First-principles data

cubic PbTiO3 [Pm-3m], started as Pm-3m by GGA-PBEsol => lowest optical phonon at the zone centre (negative if imaginary) -147.9 cm⁻¹, mean electronic relative permittivity 8.637, long-wavelength refractive index (mean over directions) 2.939, birefringence (extraordinary less ordinary index) 0.000; vs experiment: PbTiO3 (P4mm): electronic permittivity 6.25, refractive index 2.668 (ceramic, at 633 nm, 300 K, ellipsometry)
InGaAl2S6 [P-3m1, no. 164] by MACE-MPA-0 (machine-learned potential) => lowest optical phonon at the zone centre (negative if imaginary) -59.45 cm⁻¹
CoCuAl2 [P4/mmm], at 8 GPa by GGA-PBE => lowest optical phonon at the zone centre (negative if imaginary) 165.8 cm⁻¹
MgS [P6_3mc, no. 186], +2% biaxial strain in the (0001) plane by r²SCAN => lowest optical phonon at the zone centre (negative if imaginary) 38.55 cm⁻¹, mean electronic relative permittivity 3.759, long-wavelength refractive index (mean over directions) 1.939, birefringence (extraordinary less ordinary index) -0.001; vs experiment: unstrained MgS (Fm-3m): refractive index 2.271 (at 589 nm, 298 K); unstrained MgS (rock-salt, Fm-3m): electronic permittivity 5.11
Cd4SSe2Te [P3m1, no. 156] by GGA-PBEsol => lowest optical phonon at the zone centre (negative if imaginary) 21.25 cm⁻¹
Al2S3 [R-3c, no. 167], +2% biaxial strain in the (0001) plane by GGA-PBE => lowest optical phonon at the zone centre (negative if imaginary) 161.8 cm⁻¹
SnSi4C5 [P3m1] by GGA-PBEsol => lowest optical phonon at the zone centre (negative if imaginary) 100.4 cm⁻¹, mean electronic relative permittivity 7.675, long-wavelength refractive index (mean over directions) 2.770, birefringence (extraordinary less ordinary index) 0.104
GaAlAsSb [P3m1, no. 156], +1.2% uniaxial strain along [1-100] by GGA-PBE => lowest optical phonon at the zone centre (negative if imaginary) 49.17 cm⁻¹